Computed values

| compound | symmetry | case | theory | remark | result | observed |
|---|---|---|---|---|---|---|
| hexagonal LiBiBa6N2 | #187 | - | hybrid DFT (HSE06) | - | calculated band gap Eg 0.00 eV | - |
| hexagonal MnCo | #187 | - | DFT (PBEsol) | - | volume per atom 10.0 A^3/atom | - |
| rhombohedral Au2InSnBi2(11-20) surface | #160 | 9.4 Å thin film | DFT (r2SCAN) | - | work function φ 4.31 eV | - |
| rhombohedral BeSnAs2(11-20) surface | #160 | 4.0 Å thin film | SCAN | - | ionization energy 5.38 eV | - |
| orthorhombic Cs2SnCl3I3 | #42 | - | PET-OMAD-S (machine-learned potential) | - | volume per atom 37.8 A^3/atom | - |
| α-MoO3 | #62 | two-dimensional crystal, 2-layer stack | PBE0@PBE | - | calculated lowest direct bandgap 5.062 eV | MoO3 (orthorhombic alpha-MoO3, Pnma): smallest direct gap = 3.2 eV (nanostructure, diffuse reflectance spectroscopy) |
| δ-TiN(001) surface | - | 6.4 Å thin film | DFT (PBE) | - | mean NN distance 2.064 angstrom; z_max − z_min of the slab's atomic positions 4.395 angstrom; shortest interatomic contact 1.996 angstrom | - |
| monoclinic ordered Hf0.5Zr0.5O2 | #4 | - | DFT (PBEsol) | - | calculated band gap Eg 3.66 eV | - |
| orthorhombic TiW2(100) surface | #69 | 9.5 Å thin film | r2SCAN+rVV10 | doubtful: it includes the strain energy of another functional's geometry | specific surface energy 3.58 J/m^2 | - |
| chalcopyrite ZnGeP2 | I-42d | - | HSE06@PBE | - | calculated band gap Eg 1.91 eV | band gap = 2.2 eV |
| tetragonal YFe2Si2(100) surface | #139 | 3.9 Å thin film | DFT (PBE) | doubtful: it includes the strain energy of another functional's geometry | specific surface energy 2.21 J/m^2 | - |
| TaNbO5 | Pmc21 | Mo substituting for Ta, 1 in 4 | BLYP | - | total spin magnetic moment of the cell 0.937 μ_B; maximum atom-resolved spin moment 0.490 μ_B | - |
| Lu | P63/mmc | (0001) surface, 10.9 Å film | DFT (PBEsol) | - | work function φ 3.43 eV | Lu (hcp, P63/mmc): work function = 3.3 eV |
| hexagonal ordered W0.5Mo0.5Ru3 | #187 | substitutional Ag on the Ru site (Ag_{Ru}) (site 1 of 2), with 16.7% silver | WC | - | electronic DOS in a window of about ±0.4 eV centered on the Fermi energy 0.787 states/eV per atom | - |
| L11 PtCu(10-10) surface | - | 5.5 Å thin film | MEAM (force field) | - | specific surface energy 1.75 J/m^2 | - |
| α-LiGaO2(11-20) surface | - | 7.3 Å thin film | WC | - | calculated lowest direct bandgap 2.513 eV | bulk LiGaO2 (orthorhombic, Pna21): band gap = 5.6 eV |
| trigonal ordered InSe0.5S0.5 | #156 | two-dimensional crystal, 4-layer stack | PET-MAD-S 1.6+D3(BJ) (machine-learned potential) | - | cleavage energy Ecl 0.31 J/m^2 | - |
| tetragonal ordered Zr0.5Ti0.5O2(100) surface | #119 | 7.8 Å thin film | hybrid DFT (HSE06) | - | electron affinity (EA) 3.17 eV | - |
| AlBN2 | P3m1 | (11-20) surface, 10.0 Å film | HSE06@PBE | - | calculated lowest direct bandgap 3.803 eV | - |
| rhombohedral Sb | #166 | neutral C at an interstitial site (C_{i}), 32 atoms per supercell | DFT (PBE) | - | maximum host-atom displacement 0.666 angstrom | - |
| MgCuClBr3 | Cm | - | PBE+D3(BJ) | - | net magnetic moment μ 0.16 Bohr magnetons per atom | - |
| Hf4Zr3IrSi8 | Pm | - | DFT (r2SCAN) | - | mean Zr–neighbor distance (7 nearest neighbors) 2.759 angstrom | - |
| monoclinic ordered InSe0.75S0.25 | #12 | - | r2SCAN+D3(BJ) | - | electron band mass 0.13 m_0 | - |
| monoclinic ordered Rb0.5K0.5LaTe2 | #12 | - | PET-OMat-S (machine-learned potential) | - | compression modulus 24 GPa | - |
| orthorhombic Ta2O5(010) surface | #65 | 19.5 Å thin film | HSE06@PBE | - | electron affinity (EA) 4.03 eV | Ta2O5 (phase not stated): electron affinity = 3.3 eV |
| monoclinic WAs2 | #12 | neutral W vacancy defect (Vac_{W}), arsenic-rich, 36 atoms/cell | DFT (r2SCAN) | doubtful: it includes the strain energy of another functional's geometry | ΔEf 0.63 eV | - |
| orthorhombic HfWO4(010) surface | #47 | 3.4 Å thin film | DFT (PBEsol) | - | electronic DOS in a window of about ±0.2 eV centered on the Fermi energy 0.495 states/eV per atom | - |
| hexagonal ordered Ta0.5Nb0.5N(11-20) surface | #187 | 7.4 Å thin film | DFT (PBEsol) | - | work function φ 3.91 eV | - |
| rhombohedral Bi2Te2S | #166 | two-dimensional crystal, 3-layer stack | PBE+D3(BJ) | - | calculated lowest direct bandgap 0.432 eV | bulk Bi2Te2S (R-3m): band gap = 0.22 eV (polycrystal, from the Seebeck coefficient against temperature) |
| tetragonal TeSe(110) surface | #123 | 11.5 Å thin film | PET-OMat-S (machine-learned potential) | - | specific surface energy 0.15 J/m^2 | - |
| monoclinic ordered InAs0.5Sb0.5(010) surface | #8 | 8.5 Å thin film | DFT (PBEsol) | - | electronic DOS in a window of about ±0.2 eV centered on the Fermi energy 0.434 states/eV per atom | - |
| Ni2GeSi | P21 | (001) surface, 14.1 Å film | DFT (PBE) | - | specific surface energy 0.69 J/m^2 | - |